Computed values

We ran PBE0 on Ba2TiSnO6 in Fm-3m, no. 225 (9 GPa) and found that its theoretical E_gap is 5.6 eV. In the lab, Ti (P6/mmm) shows a bulk modulus of 107 GPa (equation of state from high pressure-temperature diffraction). We ran DFT-PBEsol on Ti in P6/mmm and found that its bulk modulus is 120 GPa. When BiSb3Se2Te4 in Cm, no. 8 (uniaxially strained by +0.75% along [010]) is calculated with PBE+D3(BJ), the lattice constant a is 19.68 angstrom, the length of lattice vector b is 4.250 angstrom, the c-axis length is 7.293 angstrom, the ρ_calc is 6.825 g/cm^3, the mean nearest-neighbour (NN) spacing is 2.958 angstrom and the minimum first-shell coordination distance d_min of Sb is 2.801 angstrom. When LiFe2ZnAs2 in Pmma (+2% biaxial strain in the (001) plane) is calculated with DFT-PBEsol, the distance from As to its farthest first-shell neighbor is 2.832 angstrom and the lattice strain perpendicular to the (001) planes is -1.407 %. Experimentally, Cu3SbS4 (I-42m) has a volume of 19.49 Å³/atom (diffraction). We ran DFT (r2SCAN) on Cu3SbS4 in I-43m, no. 217 and found that its volume is 18 Å³ per atom. In the lab, Pb0.5Sr0.5TiO3 (alloy) shows an optical gap of 3.55 eV (film). When PbSrTi2O6 in P4/mmm, no. 123 (fixed BaSrTi2O6 cell) is calculated with hybrid DFT (HSE06), the theoretical E_gap is 3.1 eV. We ran DFT-PBEsol on Be4PdZn in F-43m, no. 216 and found that its theoretical E_gap is 0.0 eV. When unstrained HfO2 (monoclinic, P21/c) is measured, the highest zone-centre phonon is 774 cm⁻¹ (highest Raman-active mode, Raman spectroscopy). When t-hafnium dioxide (-1% equibiaxial strain in (001)) is calculated with DFT-PBEsol (remark: without LO-TO splitting), the ω_max(Γ) is 696 1/cm. We ran PBE+D3(BJ) on MoVS3Se in P3m1, no. 156 (-2.4% equibiaxial strain in (0001)) and found that its lattice constant a is 3.103 angstrom, its c-axis length is 12.04 angstrom, its ρ_calc is 5.326 g/cm^3, its mean nearest-neighbour (NN) spacing is 2.375 angstrom, its minimum first-shell coordination distance d_min of Mo is 2.377 angstrom and its distance from Mo to its farthest first-shell neighbor is 2.509 angstrom. We ran LAK on Ga3AsSb2 in I-4m2 and found that its volume is 28 Å³ per atom. When anti-Ruddlesden-Popper Sr4Sb2O is calculated with MACE-MPA-0 (machine-learned potential), the volume is 31 Å³ per atom. When SnGeIn2Te5 in R3m, no. 160 is calculated with rev-vdW-DF2, the E_f is -0.2 eV atom⁻¹. We ran SevenNet-l3i5 (machine-learned potential) on Li4CaN2 in I41/amd (-2.4% biaxial strain in the (001) plane) and found that its E_strain is 6.638 meV atom⁻¹ and its mean in-plane normal stress in the tension-positive convention is -3.578 GPa. When hexagonal-diamond germanium (uniaxially strained by +1% along [11-20]) is calculated with rev-vdW-DF2, the E_strain is 0.708 meV atom⁻¹ and the uniaxial stress (tension positive) is 1.008 GPa. We ran DFT-PBEsol on a 2D form of niobium diselenide (NbSe2) and found that its mean nearest-neighbour (NN) spacing is 2.586 angstrom, its thickness between the outermost atoms is 3.341 angstrom, its lattice constant a is 3.419 angstrom and its avg. NN distance at the Nb site (6 neighbors) is 2.586 angstrom. We ran r2SCAN+rVV10 on HfPb5C3Ge3 in P3m1 and found that its electronic DOS in a window of about ±0.4 eV centered on the Fermi energy is 0.448 states/eV per atom. We ran DFT-PBEsol on ordered InP0.4As0.6 in R3m, no. 160 (+0.75% equibiaxial strain in (11-20)) and found that its volume is 27 Å³ per atom. Experiment gives unstrained AgBr (Fm-3m) a volume of 24.07 Å³/atom (diffraction). When rocksalt silver(I) bromide (-0.5% equibiaxial strain in (111)) is calculated with DFT-PBEsol, the volume is 23 Å³ per atom. When HfTi2V2N5 in R3m, no. 160 (-0.8% equibiaxial strain in (0001)) is calculated with DFT-PBE, the lattice constant a is 3.000 angstrom, the c-axis length is 36.94 angstrom, the ρ_calc is 7.721 g/cm^3, the mean nearest-neighbour (NN) spacing is 2.112 angstrom, the minimum first-shell coordination distance d_min of V is 2.079 angstrom and the distance from V to its farthest first-shell neighbor is 2.095 angstrom. We ran DFT-PBE on AuCuSn2 in P-6m2, no. 187 (+0.8% equibiaxial strain in (0001)) and found that its lattice strain perpendicular to the (0001) planes is -0.572 %. Experiment gives unstrained PtFe (chemically ordered) an ordered moment of 2.8 μB (for Fe, neutron diffraction). We ran r2SCAN+rVV10 on PtFe in Pm-3m (on the lattice of CoFe) and found that its electronic DOS in a window of about ±0.2 eV centered on the Fermi energy is 0.869 states/eV per atom, its mean Fermi speed is 4.504 10⁵ m/s, its spin polarization ratio near the Fermi energy is -79.52 % and its max. atomic spin moment ms is 2.926 Bohr magnetons. We ran DFT-PBEsol on PtCuAl2 in P2/m and found that its lattice constant a is 4.418 angstrom, its length of lattice vector b is 2.831 angstrom, its c-axis length is 4.810 angstrom, its ρ_calc is 9.267 g/cm^3, its mean nearest-neighbour (NN) spacing is 2.604 angstrom and its conventional unit cell angle β is 111.4 degrees. We ran DFT (LDA) on EuZnSiSe4 in Ama2, no. 40 and found that its distance from Si to its farthest first-shell neighbor is 2.313 angstrom. We ran PBE+D3(BJ) on GaB3N2P2 in Pmm2, no. 25 and found that its electron effective mass is 0.47 m₀.